DFT results

At the optB88-vdW level, Cs substituting for Ba (site 1 of 3) in Ba6Ga2O (P21/c) (1 in 24) shows a density of states within about 0.4 eV of the Fermi level of 0.954 states/eV per atom.
According to WC, the (001) facet of Ba2MgO3 (C2/c) (12.5-Å-thick slab) has an electron affinity of 0.62 eV.
At the HSE level, bromine incorporated on the chlorine sublattice (BrCl) (site 2 of 2) in KLaIn2Cl6 (R3) (sublattice concentration 1/18) (remark: doubtful: it includes the strain energy of another functional's geometry) shows a substitution energy of 0.34 eV.
At the r²SCAN level, rhenium incorporated on the cadmium sublattice (ReCd) in chalcopyrite CdSnP2 (I-42d) (sublattice concentration 1/10) shows a lattice constant a of 5.892 Å, a lattice constant c of 11.67 Å, a mean distance from the doped site to its 4 nearest neighbours of 2.285 Å and a change in volume per atom of -0.761 %.
According to HSE, Ba2CaMnO6 (Fm-3m) has a largest spin moment on one atom of 2.442 μB.
At the GGA-PBEsol level, neutral hydrogen at an interstitial site (H(i)) in Ca2La3Sn3 (P63/mcm) (32 atoms/cell) shows a density of states within about 0.4 eV of the Fermi level of 0.552 states/eV per atom.
At the r²SCAN level, hafnium incorporated on the copper sublattice (HfCu) in Au3Cu (Pm-3m) (sublattice concentration 1/8) shows a lattice constant a of 4.034 Å, a mean distance from the doped site to its 12 nearest neighbours of 2.878 Å and a change in volume per atom of 1.655 %.
According to r²SCAN+SOC, the (11-20) facet of Y3AuZn2 (P-3m1) (7.5-Å-thick slab) has a work function of 3.62 eV.
According to SG4, tungsten incorporated on the tellurium sublattice (WTe) in β-TeO3 (sublattice concentration 1/8) has a substitution energy of -4.68 eV.
According to HSE, a neutral Ga vacancy (12-fold site) in BaNi4Ga6 (P-6m2) (33-atom cell, from the pure elements) (remark: doubtful: it includes the strain energy of another functional's geometry) has a formation energy of 1.64 eV.
According to HISS, the neutral fluorine self-interstitial (F(i)) in RbHgGaF6 (P312) (27 atoms/cell) has a calculated widest gap near the Fermi level of 4.909 eV, a calculated gap between filled and empty levels of 0.728 eV, a net spin moment of the cell of 1 μB and a largest spin moment on one atom of 0.590 μB.
According to N12, a neutral vacancy on the yttrium sublattice (VY) in YCu4P2 (P42/mnm) (relative to the pure elements, supercell of 28 atoms) (remark: doubtful: it includes the strain energy of another functional's geometry) has a formation energy of 4.18 eV.
At the GGA-PBEsol level, lead incorporated on the gallium sublattice (PbGa) (site 2 of 3) in Ba2Pt3PdGa4 (C222) (sublattice concentration 1/12) shows a density of states within about 0.4 eV of the Fermi level of 0.517 states/eV per atom.
According to PBEsol+DMFT, a neutral vacancy on the carbon sublattice (v(C)) (site 2 of 3) in Zr4V2C3N3 (P3m1) (36 atoms/cell) has a largest lasting moment of a d shell in the paramagnet of 1.457 μB and a largest instantaneous moment of a d shell of 2.140 μB.
According to HSE, a neutral Au-on-Sn antisite (site 2 of 3) in AuCu5Sn3Bi3 (P3m1) (36-atom cell, from the pure elements) (remark: doubtful: it includes the strain energy of another functional's geometry) has a formation energy of 0.40 eV.
At the PBEsol+D3 level, silver incorporated on the silicon sublattice (AgSi) (site 1 of 2) in 4H-SiC (x_Ag = 6.25%) shows a largest spin moment on one atom of 0.269 μB.
At the r²SCAN level, CuAuO2 (P63/mmc) shows a density of states within about 0.2 eV of the Fermi level of 0.289 states/eV per atom, a spin polarisation near the Fermi level of -1.08 % and a largest spin moment on one atom of 0.900 μB.
According to HSE, Hg substituting for In (site 1 of 3) in La2RhIn8 (Cmmm) (1 in 24) has a substitution energy of 0.07 eV.
At the HSE level, the (001) facet of InGa2AlSe6 (C2/c) (6.5-Å-thick slab) shows a calculated smallest direct gap of 2.470 eV.
At the r²SCAN level, a neutral cadmium antisite on the magnesium site (CdMg) in MgCd5S6 (P3m1) (relative to the pure elements, supercell of 48 atoms) shows a formation energy of 1.65 eV.
At the GGA-PBEsol level, bismuth incorporated on the calcium sublattice (BiCa) in CsCaHF2 (P4/mmm) (sublattice concentration 1/6) shows a net spin moment of the cell of 1 μB and a largest spin moment on one atom of 0.171 μB.
According to vdW-DF3-opt1, ScTiNi6 (P4/mmm) has a calculated band gap of 0.00 eV.
At the r²SCAN+SOC level, lanthanum incorporated on the calcium sublattice (LaCa) in Ca2Pd4Ge3Si (C222) (sublattice concentration 1/6) shows a density of states within about 0.4 eV of the Fermi level of 0.432 states/eV per atom.
At the LAK level, Pt3TeSe3S2 (Cm) shows a density of states within about 0.4 eV of the Fermi level of 0.184 states/eV per atom.
According to PET-OMat-S (machine-learned potential), Ni2CuAl4 (Amm2) has a lowest optical phonon at the zone centre (negative if imaginary) of 73.80 cm⁻¹.
At the HSE level, the (0001) surface of YPt2Pd3 (R-3m) (21.1 Å film) shows a calculated band gap of 0.00 eV.
At the HSE level, Ru substituting for Ti in L12 TiPt3 (Pm-3m) (1 in 8) shows a spin polarisation near the Fermi level of -20.95 %, a net spin moment of the cell of 4.878 μB and a largest spin moment on one atom of 2.984 μB.
Measurements on GaP0.75As0.25 (alloy, F-43m) find a band gap of 2.12 eV (300 K, indirect, single-crystal epitaxial film, optical measurement). At the HSE level, Ga4P3As (R3m) shows a calculated widest gap near the Fermi level of 2.036 eV and a calculated gap between filled and empty levels of 2.036 eV.
At the HSE level, the (110) facet of Sc4RuAg3 (P4/mmm) (6.9-Å-thick slab) (remark: doubtful: it includes the strain energy of another functional's geometry) shows a surface energy of 1.42 J/m².
At the GGA-PBEsol level, the neutral fluorine self-interstitial (F(i)) in ScInCrF6 (C2) (27 atoms/cell) shows a net spin moment of the cell of 11 μB and a largest spin moment on one atom of 3.183 μB.
According to r²SCAN, MgZnGeSiO6 (Cc) has a mean distance from Mg to its 6 nearest neighbours of 2.096 Å and a mean distance from Zn to its 6 nearest neighbours of 2.232 Å.
Experiment gives undoped LaSF (P4/nmm) a band gap of 2.8 eV (optical absorption edge). At the RS-DDH level, selenium incorporated on the fluorine sublattice (SeF) in LaSF (P-6m2) (sublattice concentration 1/18) (remark: doubtful: the cells may be in different spin or electronic states, so their differences needn't come from the stated change) shows a calculated widest gap near the Fermi level of 1.113 eV.